## SnC2N2S2 (P-1)
DD-r²SCANH results
calculated Eg: 3.73 eV
expt.: optical gap = 3.37 eV (powder, diffuse reflectance)

## Mn5Pd (P-3m1)
PBEsol results
remark: doubtful
crystallographic density Dx: 9.491 g/cm3
average nearest-neighbor distance: 2.418 Å
unit-cell parameter a: 2.508 Å
lattice parameter c: 12.24 Å
average distance from the Mn site to its 12 nearest neighbors: 2.490 Å

## Lu2SSe2 (C2/m), Immm order
SevenNet-l3i5 (machine-learned potential) results
V/N: 26.3 Å³/atom

## MnLi3Zn4 (P4/mmm)
MACE-MPA-0 (machine-learned potential) results
remark: without LO-TO splitting
highest-frequency Γ mode without LO–TO splitting: 315 cm-1

## CrF6 (chromium hexafluoride) (R-3), +1.5% biaxial strain in the (11-20) plane
r²SCAN+rVV10 results
remark: doubtful: two programs disagree under rev-vdW-DF2
lattice parameter c: 13.07 Å

## BaIrRhP2 (I-4m2)
HSE06 results
calculated Eg: 0.00 eV

## Co5AgCu (I4mm)
HSE06 results
remark: doubtful: it includes the strain energy of another functional's geometry
ΔHf: 0.07 eV/atom

## Mo2RuNiSi2 (F-43m)
PBEsol results
ΔHf: -0.10 eV/atom